{"formula": "Zr5GaSn3", "sg": "P63/mcm", "xc": "LDA", "V/N [Å^3/atom]": 20.3, "observed": "volume 21.21 Å³/atom (diffraction)"}
{"formula": "TaWSi4", "sg": "P-1", "xc": "PET-MAD-S 1.6 (machine-learned potential)", "V/N [Å^3/atom]": 13.8}
{"formula": "ordered Si0.375Ge0.625", "sg": "P-43m, no. 215", "xc": "PET-OMat-S (machine-learned potential)", "V/N [Å^3/atom]": 22.4}
{"formula": "PdS2", "sg": "Pbca", "xc": "PET-OMAD-S (machine-learned potential)", "V/N [Å^3/atom]": 18.6, "observed": "volume 18.99 Å³/atom (diffraction)"}
{"formula": "ordered In0.5Ga0.5P", "sg": "P3m1, no. 156", "xc": "PBE", "V/N [Å^3/atom]": 23.6}
{"formula": "Sc3AlGa2N6", "sg": "C2/m", "xc": "MACE-MPA-0 (machine-learned potential)", "V/N [Å^3/atom]": 10.7}
{"formula": "In4GaNAs4", "sg": "Imm2, no. 44", "xc": "MACE-MPA-0+D3(BJ) (machine-learned potential)", "V/N [Å^3/atom]": 24.4}
{"formula": "NbSi3C4", "sg": "P3m1, no. 156", "xc": "SevenNet-l3i5 (machine-learned potential)", "V/N [Å^3/atom]": 11.4}
{"formula": "ordered Na0.5Li0.5Ta0.5Nb0.5O3", "sg": "R3, no. 146", "xc": "SevenNet-l3i5 (machine-learned potential)", "V/N [Å^3/atom]": 11.9}
{"formula": "AlGa2Sb3", "sg": "Imm2, no. 44", "xc": "PBE", "V/N [Å^3/atom]": 30.1}
{"formula": "CsKGe2I6", "sg": "R3m", "xc": "PET-MAD-S 1.6 (machine-learned potential)", "V/N [Å^3/atom]": 44.0}
{"formula": "L12 Pd3Pt", "xc": "r²SCAN", "V/N [Å^3/atom]": 15.0}